First-principles data

[SevenNet-0 (machine-learned potential)] D03 Fe3Ga: volume = 12.0 Å³ per atom [experiment: Fe3Ga (Pm-3m): volume = 12.45 Å³/atom (diffraction)]
[MACE-MPA-0 (machine-learned potential)] hafnium orthosilicate [Cmmm]: volume = 10.2 Å³ per atom [experiment: HfSiO4 (I41/amd): volume = 10.73 Å³/atom (diffraction)]
[PBE] CuAlSiSe4 [Ama2]: volume = 24.0 Å³ per atom
[PBEsol] NiHfO3 [R3c]: volume = 10.9 Å³ per atom
[PBEsol] KSnI2Br [Amm2], at 6 GPa: volume = 35.4 Å³ per atom
[PBE] ordered PbS0.75Se0.25 [C2/m]: volume = 27.8 Å³ per atom
[PBEsol] Ta5TiC6 [C2/m], +2.4% biaxial strain in the (001) plane: volume = 11.2 Å³ per atom
[PBEsol] GeBiSbSe4 [I-4m2]: volume = 26.3 Å³ per atom